According to PET-OMat-S (machine-learned potential), InAl2N3 (Cm) has a V/N of 12.3 Å³ per atom. According to MACE-MPA-0 (machine-learned potential), Ba₂SbNbO₆ (P4/mmm) has a V/N of 15.5 Å³ per atom. At the GGA-PBE level, Pt₂Ru₃ (I4/mmm) shows a V/N of 14.5 Å³ per atom. At the r²SCAN level, GaAl₄PAs₄ (R3m) (-2% (0001) biaxial strain) shows a V/N of 21.7 Å³ per atom. According to GGA-PBEsol, CoCu₃ (Pm-3m) has a V/N of 11.1 Å³ per atom. At the GGA-PBEsol level, face-centered cubic Au shows a V/N of 17.3 Å³ per atom. In experiments on it, the volume is 16.96 Å³/atom (diffraction). According to GGA-PBEsol, CaMg₂N₂ (P-3m1) has a V/N of 13.0 Å³ per atom. At the GGA-PBE level, Ge₃NiP₃ (P2₁) shows a V/N of 17.7 Å³ per atom. At the SevenNet-0+D3(BJ) (machine-learned potential) level, Ge₂SiN₄ (Imma) shows a V/N of 9.5 Å³ per atom. According to SevenNet-l3i5 (machine-learned potential), rutile NbO₂ (P4₂/mnm) has a V/N of 12.2 Å³ per atom. Experiment gives NbO2 (I41/a) a volume of 11.72 Å³/atom (diffraction). At the GGA-PBEsol level, InGaNAs (P3m1) shows a V/N of 18.6 Å³ per atom. According to SevenNet-0 (machine-learned potential), TaNb₅As₂P₄ (Imm2) ([001] axis strained uniaxially by -0.5%) has a V/N of 16.8 Å³ per atom. At the optB88-vdW level, 2H-TaS₂ (P6₃/mmc) (at p = 6 GPa) shows a V/N of 18.0 Å³ per atom. Experiment gives TaS2 (P63/mmc) at ambient pressure a volume of 19.18 Å³/atom (diffraction). At the PET-OMat-S (machine-learned potential) level, LaYSc2O6 (P4/mmm) shows a V/N of 13.3 Å³ per atom. According to PET-MAD-S 1.6+D3(BJ) (machine-learned potential), Rb₄TiPtCl₁₂ (P-3m1) has a V/N of 26.7 Å³ per atom. At the MACE-MPA-0 (machine-learned potential) level, CaCu5-type LaCo5 (P6/mmm) (at 9 GPa) shows a V/N of 13.7 Å³ per atom. In experiments on LaCo5 (P6/mmm) at ambient pressure, the volume is 14.96 Å³/atom (diffraction). According to GGA-PBE, Ge₂ZrSiO₆ (Amm2) has a V/N of 13.2 Å³ per atom. According to PBE+U, Li₄Fe₂O₅ (C2/c) has a V/N of 14.0 Å³ per atom. At the GGA-PBE level, Ti₃SeS₂ (P-6m2) ([0001] axis strained uniaxially by -0.5%) shows a V/N of 15.6 Å³ per atom. At the PET-MAD-S 1.6+D3(BJ) (machine-learned potential) level, Mo2S3Se (P-6m2) (P-6m2 order with 15% unlike pairs) shows a V/N of 18.5 Å³ per atom. According to GGA-PBEsol, Nd2O2S (P-3m1) has a V/N of 17.5 Å³ per atom. When Nd2O2S (P-3m1) is measured, the volume is 18.31 Å³/atom (diffraction). According to GGA-PBEsol, rock-salt ScN (Fm-3m) (+1% biaxial strain in the (111) plane) has a V/N of 11.3 Å³ per atom. Experimentally, unstrained ScN (Fm-3m) has a volume of 10.94 Å³/atom (diffraction). According to GGA-PBEsol, Mn₂PtNi₅ (P4/mmm) has a V/N of 11.5 Å³ per atom. At the MACE-MPA-0 (machine-learned potential) level, CoNi₃Si₈ (P4/mmm) shows a V/N of 13.3 Å³ per atom. According to WC, FeSi-type CoSi has a V/N of 10.6 Å³ per atom. According to GGA-PBE, fcc Ni (treated as non-magnetic) has a V/N of 10.8 Å³ per atom. Experiment gives Ni (Fm-3m) a volume of 10.94 Å³/atom (293 K, diffraction). According to revTPSS, InS (Fm-3m) (at p = 1 GPa) has a V/N of 22.0 Å³ per atom. Experimentally, InS (Pnnm) at ambient pressure has a volume of 23.29 Å³/atom (diffraction). According to GGA-PBE, Mn₃Ir₂Al₃ (P-6m2) ([0001] axis strained uniaxially by +2%) has a V/N of 15.5 Å³ per atom. At the r²SCAN level, ceria (CeO₂) (Fm-3m) shows a V/N of 13.4 Å³ per atom. In experiments on it, the volume is 13.18 Å³/atom (298 K, diffraction). At the GGA-PBEsol level, InGaAs2 (P3m1) (-1.6% biaxial strain in the (0001) plane) shows a V/N of 24.8 Å³ per atom. At the DFT-LDA level, SiGe (P63/mmc) shows a V/N of 17.5 Å³ per atom. At the PET-OMAD-S+D3(BJ) (machine-learned potential) level, WMoS₂Se₂ (Cm) (-1.5% (100) biaxial strain) shows a V/N of 17.2 Å³ per atom.